compound & symmetry & theory & volume [Å³/atom] & expt. \\
\hline
Mn6AlGaN2 & Fm-3m & optB88-vdW & 10.7 & - \\
indium(III) arsenide & P6$_3$/mmc & r2SCAN & 23.3 & InAs (F-43m): volume = 27.79 Å³/atom (diffraction) \\